Simulation summary

With PET-OMAD-S (machine-learned potential), we obtain for ZrTiSi2 [Pmc21, no. 26] an average volume per atom of 16 Å3/atom.
Calculations on Ag6STeI2 [C2, no. 5] (-0.75% uniaxial strain along [001]) with PET-OMAD-S (machine-learned potential) yield an average volume per atom of 25 Å3/atom.
Calculations on WC-type NbN [P-6m2] with SevenNet-0 (machine-learned potential) yield an average volume per atom of 11 Å3/atom. In experiments on it, the volume is 10.44 Å³/atom (diffraction).
With GGA-PBE, we obtain for Ni2In-type BaH2 an average volume per atom of 17 Å3/atom. In experiments on BaH2 (Pnma), the volume is 18.54 Å³/atom (diffraction).
Calculations on GaSbI [P-3m1] with vdW-DF-C09 yield an average volume per atom of 29 Å3/atom.
Calculations on Sn5SSe2Te2 [Cm, no. 8] with GGA-PBEsol yield an average volume per atom of 28 Å3/atom.
Calculations on NbMoS4 [P-3m1, no. 164] (-0.8% biaxial strain in the (0001) plane) with PBE+D3(BJ) yield an average volume per atom of 18 Å3/atom.
With GGA-PBEsol, we obtain for Mg2MoN2F [P-6m2, no. 187] an average volume per atom of 11 Å3/atom.
With GGA-PBE, we obtain for Sc3NbN4 [Pm-3m, no. 221] an average volume per atom of 11 Å3/atom.
With GGA-PBEsol, we obtain for SnGe3 [P3m1] an average volume per atom of 26 Å3/atom.
With LDA, we obtain for AgCu2Sn [F-43m] an average volume per atom of 15 Å3/atom.
With GGA-PBEsol, we obtain for tetragonal rutile SnO2 (+0.75% biaxial strain in the (110) plane) an average volume per atom of 12 Å3/atom. Experiment gives unstrained SnO2 (P42/mnm) a volume of 11.97 Å³/atom (diffraction).
With r²SCAN, we obtain for Hf3MoNb2N6 [P-3m1] an average volume per atom of 11 Å3/atom.
Calculations on Ba2Ag2CSe [P-6m2, no. 187] (at 1.5 GPa) with GGA-PBE yield an average volume per atom of 25 Å3/atom.
Calculations on AuNiCu4Ga4 [P4mm, no. 99] with PW91 yield an average volume per atom of 14 Å3/atom.
With GGA-PBEsol, we obtain for fcc Cu an average volume per atom of 11 Å3/atom. When it is measured, the volume is 11.81 Å³/atom (diffraction).